First-principles data

We ran PBEsol on Ni2CoSi6 (Immm) (P = 2.5 GPa) and found that its V/N is 12.5 Å3/atom.
Experiment gives unstrained TiNBr (Pmmn) a volume of 18.26 Å³/atom (diffraction). We ran vdW-DF-C09 on α-TiNBr (Pmmn) (-1.5% uniaxial strain along [001]) and found that its V/N is 17.4 Å3/atom.
When Sn5C3 (P-43m) is calculated with PBEsol, the V/N is 20.0 Å3/atom.
We ran PET-OMAD-S (machine-learned potential) on Al2Nb5C3 (R-3m) ((0001) in-plane biaxial strain of +1.5%) and found that its V/N is 13.9 Å3/atom.